Computed values

ordered Sn0.125Ge0.75Si0.125 (P-42m, no. 111) by r2SCAN+rVV10 → net magnetic moment 0.00 μB per atom
cinnabar (HgS) by r2SCAN+rVV10 → formation energy -0.24 eV per atom [experimental value: formation enthalpy -13.9 kcal/mol (cinnabar, red form)]
Ni2OsTe6 (P-31m, no. 162), (0001) face by the study of adsorption in HSE06 (starting from r2SCAN's structures) → adsorption energy of H by HSE06 -0.36 eV, adsorption energy of S by HSE06 0.82 eV, adsorption energy of H less that of S by HSE06 -1.18 eV
Na26Li2Mg24RhBi25 (P4, no. 75) by r2SCAN+rVV10 → volume 28.0 Å³ per atom
KNa11BiNb3O16 (C2, no. 5), (010) face by DFT (r2SCAN) → surface energy 0.75 J/m²
MgBe3Po2Te2 (Pmm2, no. 25) by an optimally tuned hybrid (PBE-based, with a spin-orbit correction) → calculated excess of the least direct gap over the band gap, by the optimally tuned hybrid 0.00 eV
Li2CaS2 (P-3m1, no. 164), (0001) face by r2SCAN+rVV10 → semilocal ionisation energy 4.58 eV, semilocal electron affinity 0.86 eV
LiBa2IrO6 (Fm-3m, no. 225) by DFT (r2SCAN) → bulk modulus 94 GPa
HgIn6Te4 (P-1, no. 2), (11-2) face by r2SCAN+rVV10 → surface energy 0.37 J/m²
BaAl2As2 (P2_1/c, no. 14) by r2SCANh → band gap by r2SCANh 1.70 eV
LaCo2Ge2 (I4/mmm, no. 139) by DFT (r2SCAN) → bulk modulus 105 GPa
CsGe2Ta8Te8 (C222, no. 21), no spin by r2SCAN+rVV10 → density 8.68 g/cm³, cohesive energy 5.54 eV/atom, states at Fermi level 0.144 per eV per atom
SrO (P6_3/mmc, no. 194) by hybrid DFT (HSE06) → calculated least direct gap 4.85 eV [experimental value: SrO (Fm-3m): smallest direct gap 5.79 eV (at X, at an unstated temperature, by optical measurements, on a single crystal)]
BaZn(PO4)F (Pna2_1, no. 33) by DFT (r2SCAN) → net magnetic moment 0.00 μB per atom
NbPd17Au7Zn11Al12 (P3m1, no. 156) by DFT (r2SCAN) → bulk modulus 157 GPa
CaB6 (Pm-3m, no. 221) by DFT (r2SCAN) → net magnetic moment 0.00 μB per atom